| Compound | Space group | System | Method | Remark | Result | expt. |
|---|---|---|---|---|---|---|
| Mg2AsN3 | #36 | - | PBEsol | - | mean electronic relative permittivity 4.812; long-wavelength refractive index (mean over directions) 2.194 | - |
| AgAlO2 | P63/mmc | -0.75% biaxial strain in the (11-20) plane | GAM | - | static permittivity 10.9 | - |
| Pt3Pd3Ge2Si | #38 | - | MACE-MPA-0 (machine-learned potential) | - | bulk modulus 189 GPa | - |
| BaSrCdSb2 | #36 | - | HISS | - | computed smallest direct gap 1.380 eV; hole mass (harmonic mean over directions) 0.262 m_e | - |
| TaNbVW | #216 | - | LDA | - | density of states within about 0.2 eV of the Fermi level 1.137 states/eV per atom; mean Fermi velocity 5.318 10⁵ m/s | - |
| GaSbNAs | #31 | - | HSE06 | - | volume 19.6 Å³/atom | - |
| Ba2AuSb | #166 | - | PBEsol | - | volume 33.3 Å³/atom | - |
| Ti6Ga2P | P-62m | - | r²SCAN | - | density of states within about 0.2 eV of the Fermi level 0.755 states/eV per atom | - |
| Ta2IrAl3 | #194 | - | PBEsol | - | energy of formation -0.56 eV/atom | - |
| NbCoNiSi2 | #119 | - | HSE06 | doubtful | bulk modulus 195 GPa | - |
| face-centered cubic Al | - | - | LDA | - | density of states within about 0.2 eV of the Fermi level 0.380 states/eV per atom; mean Fermi velocity 14.97 10⁵ m/s; Drude plasma energy (mean over directions) 12.53 eV; resistivity times mean free path, ρλ (mean over directions) 4.970 10⁻¹⁶ Ω m² | plasma energy = 14.98 eV, product of resistivity and mean free path = 7.6 10⁻¹⁶ Ω m² (single crystal, by Fuchs' model, residual resistivity against thickness) |
| Mo2Zn | #164 | on the lattice of Mo2Al | r²SCAN | - | resistivity times mean free path, ρλ (along c) 17.56 10⁻¹⁶ Ω m² | - |
| CuAlS2 | Pm | at 0.5 GPa | HSE06+D3(BJ) | - | computed smallest direct gap 2.523 eV | CuAlS2 (chalcopyrite, I-42d) at ambient pressure: band gap = 3.5 eV (298 K) |
| Ca2PdPt | #225 | - | PET-OMat-S (machine-learned potential) | - | volume 21.7 Å³/atom | - |
| Na2MgI4 | #139 | - | LAK | - | computed band gap 2.40 eV | - |
| Mg2CdZnSeS3 | Cm | - | r²SCAN | - | hole mass (harmonic mean over directions) 0.515 m_e; highest zone-centre vibration of the computed cell 344.4 cm⁻¹; energy of mixing from Mg2CdZnSe4 and Mg2CdZnS4 in the I-42m structure 3.932 meV/atom | - |
| PtCu2Al | #216 | - | BEEF-vdW | - | volume 13.7 Å³/atom | - |
| Heusler TaCo2Al | - | -0.75% biaxial strain in the (001) plane | M06-SX | - | density of states within about 0.2 eV of the Fermi level 0.130 states/eV per atom; spin polarisation near the Fermi level 68.91 %; largest spin moment on one atom 1.407 μB | unstrained TaCo2Al (Fm-3m): ordered moment = 0.75 μB (for Co) |
| Ba2PdCuSb2 | P-6m2 | - | PET-OMAD-S (machine-learned potential) | - | elastic constant C44 23.28 GPa; Poisson's ratio (Hill average) 0.307; longitudinal speed of sound in a polycrystal 3.466 km/s; transverse speed of sound in a polycrystal 1.830 km/s; elastic Debye temperature 198.8 K | - |
| RbLiS | P4/nmm | - | LDA | - | hole mass (harmonic mean over directions) 0.983 m_e | - |
| V4CrFe | #123 | +2% biaxial strain in the (001) plane | PBEsol | without LO-TO splitting | top optical phonon 335 cm-1 | - |
| BaAg2SiSe4 | I-42m | +0.5% biaxial strain in the (001) plane | PBEsol | - | volume 25.3 Å³/atom | - |
| AgAl7 | #65 | - | LDA | - | density of states within about 0.2 eV of the Fermi level 0.326 states/eV per atom | - |
| SnSe2 | #166 | - | optB88-vdW | - | lowest optical phonon at the zone centre (negative if imaginary) 98.57 cm⁻¹ | - |